First-principles data

Task: estimate the DFT (PBEsol) result for DyLi<sub>2</sub>Pb (Fm-3m).
Answer: density 7.830 g/cm³

Task: estimate the DFT (r2SCAN) result for Hg<sub>2</sub>MgTe<sub>6</sub>Zn<sub>3</sub> (Pmm2).
Answer: volume 31.6 Å³/atom

Q: What does DFT-LDA give for Cr<sub>3</sub>Ge (Fm-3m) (remark: doubtful)?
A: The volume is 11.4 Å³/atom.

Q: What does DFT (r2SCAN) give for AgAlAu<sub>4</sub> (C2/m)?
A: The volume is 17.0 Å³/atom.

Task: estimate the PET-OMat-S (machine-learned potential) result for Au<sub>6</sub>CoPd (I4/mmm).
Answer: elastic constant C44 32.23 GPa, Poisson's ratio (Hill average) 0.424, longitudinal speed of sound in a polycrystal 3.166 km/s, transverse speed of sound in a polycrystal 1.150 km/s and elastic Debye temperature 151.6 K

Task: estimate the PET-MAD-S 1.6 (machine-learned potential) result for Al<sub>2</sub>Cu (P-3m1).
Answer: volume 14.4 Å³/atom
Measurements on Al2Cu (I4/mcm) find a volume of 14.96 Å³/atom (diffraction).

Task: estimate the HSE06+D3 result for C4Br2F6Te (C2/c) (at 6 GPa).
Answer: longest distance from F to its first shell of neighbours 1.334 Å and change in volume -25.86 %

Q: What does mBJ give for CrSi<sub>2</sub> (Fddd) (+3.38% shear strain between [010] and [100]) (remark: doubtful)?
A: The calculated band gap is 0.20 eV.
In experiments on unstrained CrSi2 (C40 hexagonal, P6222), the band gap is 0.35 eV (indirect).

Task: estimate the SevenNet-0 (machine-learned potential) result for BiInTeSe (R3m) (remark: doubtful: it relaxed to a cell whose proportions differ from the given one's by over 8%).
Answer: lowest optical phonon at the zone centre (negative if imaginary) 38.52 cm⁻¹

Q: What does PET-OMAD-S (machine-learned potential) give for BeHg<sub>2</sub>SSe<sub>2</sub> (Imm2)?
A: The volume is 23.1 Å³/atom.

Task: estimate the DFT (r2SCAN) result for B<sub>2</sub>GaO<sub>6</sub>Sc (R-3).
Answer: electron effective mass 1.84 m_e

Q: What does r2SCAN+D3(BJ) give for BrClFH3Pb (Pnma, No. 62)?
A: The density is 3.891 g/cm³, the mean distance to the nearest neighbour is 1.929 Å, the lattice constant a is 10.62 Å, the lattice constant b is 6.938 Å, the lattice constant c is 7.984 Å and the mean distance from the Pb site to its 3 nearest neighbours is 1.737 Å.

Q: What does DFT-LDA give for CsFeSb (P4/nmm)?
A: The density of states within about 0.2 eV of the Fermi level is 1.311 states/eV per atom and the largest spin moment on one atom is 1.893 μB.

Task: estimate the hybrid DFT (HSE06) result for Ru6Cu2IrCo6 (Cm) (+1.6% uniaxial strain along [001], other dimensions held) (remark: not the ground state).
Answer: density of states within about 0.4 eV of the Fermi level 0.490 states/eV per atom, spin polarisation near the Fermi level -20.14 % and largest spin moment on one atom 2.345 μB

Q: What does SevenNet-l3i5 (machine-learned potential) give for NaLaSi2O6 (P4/mmm)?
A: The formation energy is -2.65 eV/atom.

Q: What does hybrid DFT (HSE06) give for alpha-BeO?
A: The volume is 6.8 Å³/atom.
Experiment gives it a volume of 6.90 Å³/atom (diffraction).

Q: What does DFT (PBEsol) give for Hf8Ru3Pt (P4/mmm)?
A: The volume is 18.2 Å³/atom.

Task: estimate the r2SCAN+rVV10 result for CO<sub>2</sub> (R-3c) (at 2 GPa).
Answer: calculated band gap 7.29 eV

Q: What does DFT (r2SCAN) give for AlGaIn6N6P2 (Cm)?
A: The formation energy is -0.23 eV/atom.

Task: estimate the DFT (PBEsol) result for Ag<sub>3</sub>Ni<sub>4</sub> (I4/mmm).
Answer: density of states within about 0.2 eV of the Fermi level 1.244 states/eV per atom, spin polarisation near the Fermi level -71.41 % and largest spin moment on one atom 0.557 μB

Q: What does DFT (r2SCAN) give for Bi<sub>2</sub>SbSe<sub>4</sub> (Imma)?
A: The density is 6.852 g/cm³, the mean distance to the nearest neighbour is 2.926 Å, the lattice constant a is 8.286 Å, the lattice constant b is 11.61 Å, the lattice constant c is 8.625 Å and the mean distance from the Se site to its first shell of neighbours is 2.959 Å.

Task: estimate the DFT (PBEsol) result for CdPbSe<sub>2</sub> (P6<sub>3</sub>mc) (-3% uniaxial strain along [11-20]).
Answer: calculated band gap 0.90 eV

Task: estimate the HSE12 result for C<sub>8</sub>H<sub>18</sub>N<sub>2</sub>Te<sub>4</sub> (C2/m) (-0.75% biaxial strain in the (100) plane).
Answer: electron effective mass 1.20 m_e

Q: What does PBEsol+SOC give for Cs<sub>3</sub>O<sub>4</sub>Os (I4/mmm)?
A: The largest spin moment on one atom is 0.547 μB and the largest orbital moment on one atom, in size is 0.321 μB.

Task: estimate the SG4 result for Cs<sub>2</sub>O<sub>4</sub>U (Cmmm) (+2% uniaxial strain along [100]).
Answer: energy relative to the unstrained cell 0.502 meV/atom and uniaxial stress, positive in tension 0.377 GPa

Task: estimate the DFT-LDA result for Ag<sub>3</sub>Ni<sub>2</sub>Sc<sub>3</sub> (P-62m).
Answer: density of states within about 0.2 eV of the Fermi level 0.664 states/eV per atom

Q: What does hybrid DFT (HSE06) give for BiCoTi<sub>6</sub> (Pm-3) (at 6 GPa)?
A: The volume is 15.7 Å³/atom.

Q: What does DFT (r2SCAN) give for InRh (C2/m)?
A: The mean distance to the nearest neighbour is 2.722 Å, the lattice constant a is 9.902 Å, the lattice constant b is 3.098 Å, the lattice constant c is 4.573 Å, the β of the conventional cell is 103.8 ° and the mean distance from the In site to its 13 nearest neighbours is 2.954 Å.

Q: What does PET-OMat-S (machine-learned potential) give for CdSe<sub>3</sub>SnZn (P3m1)?
A: The formation energy is -0.43 eV/atom.

Q: What does hybrid DFT (HSE06) give for TmAuGe (P63mc)?
A: The magnetic moment is 0.66 μB/atom.

Task: estimate the DFT (PBEsol) result for Co3GaC (Pm-3m).
Answer: calculated band gap 0.00 eV

Q: What does SevenNet-l3i5 (machine-learned potential) give for KSe<sub>2</sub>Tm (R-3m)?
A: The formation energy is -1.76 eV/atom.